Simulation summary

PBEsol, Reuss's bound at 300 K gives YbAg5 (space group P63mc) a bulk modulus in the Reuss approximation at 300 K calculated with the PBEsol functional of 83.5 GPa.
PBEsol, Reuss's bound at 300 K predicts that BaIrIn4 (space group #51) has a bulk modulus in the Reuss approximation at 300 K calculated with the PBEsol functional of 53.6 GPa.
PBEsol, Reuss's bound at 300 K predicts that AcC6 (space group #191) has a bulk modulus in the Reuss approximation at 300 K calculated with the PBEsol functional of 139.8 GPa.
PBEsol, Reuss's bound at 300 K gives Ca2LaAlO5 (space group P4mm) a bulk modulus in the Reuss approximation at 300 K calculated with the PBEsol functional of 138 GPa.
PBEsol, Reuss's bound at 300 K gives NiMnN (space group P4/mmm) a bulk modulus in the Reuss approximation at 300 K calculated with the PBEsol functional of 220 GPa.
PBEsol, Reuss's bound at 300 K gives rocksalt neodymium monoselenide a bulk modulus in the Reuss approximation at 300 K calculated with the PBEsol functional of 78.8 GPa.
PBEsol, Reuss's bound at 300 K gives TlCu3Te3 (space group #71) a bulk modulus in the Reuss approximation at 300 K calculated with the PBEsol functional of 26.8 GPa.
PBEsol, Reuss's bound at 300 K predicts that CsCl-type SmTl has a bulk modulus in the Reuss approximation at 300 K calculated with the PBEsol functional of 58 GPa.
PBEsol, Reuss's bound at 300 K gives Mg2Rh5SiB2 (space group #127) a bulk modulus in the Reuss approximation at 300 K calculated with the PBEsol functional of 210.1 GPa.
PBEsol, Reuss's bound at 300 K gives Tm4IrHg3 (space group #123) a bulk modulus in the Reuss approximation at 300 K calculated with the PBEsol functional of 84.8 GPa.
PBEsol, Reuss's bound at 300 K gives Li2BiSe2Br (space group #164) a bulk modulus in the Reuss approximation at 300 K calculated with the PBEsol functional of 30.9 GPa.
PBEsol, Reuss's bound at 300 K gives NbBe2B2 (space group I4/mmm) a bulk modulus in the Reuss approximation at 300 K calculated with the PBEsol functional of 212 GPa.
PBEsol, Reuss's bound at 300 K predicts that C40 niobium disilicide (space group #180) has a bulk modulus in the Reuss approximation at 300 K calculated with the PBEsol functional of 180 GPa. Experimentally, it has a bulk modulus of 191.5 GPa (single crystal, resonant ultrasound spectroscopy).
PBEsol, Reuss's bound at 300 K gives KTh2Se6 (space group #71) a bulk modulus in the Reuss approximation at 300 K calculated with the PBEsol functional of 32 GPa.
PBEsol, Reuss's bound at 300 K gives Hg3Tl (space group #221) a bulk modulus in the Reuss approximation at 300 K calculated with the PBEsol functional of 28 GPa.
PBEsol, Reuss's bound at 300 K gives inverse perovskite La3InN a bulk modulus in the Reuss approximation at 300 K calculated with the PBEsol functional of 69.6 GPa.
PBEsol, Reuss's bound at 300 K predicts that Sr2PmAlO5 (space group #99) has a bulk modulus in the Reuss approximation at 300 K calculated with the PBEsol functional of 123 GPa.
PBEsol, Reuss's bound at 300 K gives LaNbO4 (space group I41/amd) a bulk modulus in the Reuss approximation at 300 K calculated with the PBEsol functional of 111 GPa. As measured, LaNbO4 (C2/c) has a bulk modulus of 111 GPa (high-pressure study to 3.3 GPa).
PBEsol, Reuss's bound at 300 K predicts that Fe3Ni2B4 (space group Immm) has a bulk modulus in the Reuss approximation at 300 K calculated with the PBEsol functional of 226.1 GPa.
PBEsol, Reuss's bound at 300 K gives AgZn5 (space group #65) a bulk modulus in the Reuss approximation at 300 K calculated with the PBEsol functional of 84 GPa.
PBEsol, Reuss's bound at 300 K predicts that BaB2C4 (space group #40) has a bulk modulus in the Reuss approximation at 300 K calculated with the PBEsol functional of 98.1 GPa.
PBEsol, Reuss's bound at 300 K gives La3GaO (space group Pm-3m) a bulk modulus in the Reuss approximation at 300 K calculated with the PBEsol functional of 72 GPa.
PBEsol, Reuss's bound at 300 K predicts that Zr6FeAl2 (space group #189) has a bulk modulus in the Reuss approximation at 300 K calculated with the PBEsol functional of 108 GPa.
PBEsol, Reuss's bound at 300 K predicts that TiRh5Ir4 (space group #166) has a bulk modulus in the Reuss approximation at 300 K calculated with the PBEsol functional of 304 GPa.
PBEsol, Reuss's bound at 300 K gives PrMgAu2 (space group #194) a bulk modulus in the Reuss approximation at 300 K calculated with the PBEsol functional of 82.4 GPa.
PBEsol, Reuss's bound at 300 K gives YZn4Al4P8 (space group #164) a bulk modulus in the Reuss approximation at 300 K calculated with the PBEsol functional of 81.3 GPa.
PBEsol, Reuss's bound at 300 K gives Y3Tc (space group #62) a bulk modulus in the Reuss approximation at 300 K calculated with the PBEsol functional of 61.7 GPa.
PBEsol, Reuss's bound at 300 K gives ordered Hf0.4Zr0.6Si (space group #63) a bulk modulus in the Reuss approximation at 300 K calculated with the PBEsol functional of 150.6 GPa.
PBEsol, Reuss's bound at 300 K predicts that LaB2C4 (space group #51) has a bulk modulus in the Reuss approximation at 300 K calculated with the PBEsol functional of 124.9 GPa.
PBEsol, Reuss's bound at 300 K predicts that NaLuPd6O8 (space group #200) has a bulk modulus in the Reuss approximation at 300 K calculated with the PBEsol functional of 176 GPa.
PBEsol, Reuss's bound at 300 K gives Er3Tl (space group Pm-3m) a bulk modulus in the Reuss approximation at 300 K calculated with the PBEsol functional of 53 GPa.
PBEsol, Reuss's bound at 300 K predicts that B2 YbZn (space group #221) has a bulk modulus in the Reuss approximation at 300 K calculated with the PBEsol functional of 47 GPa.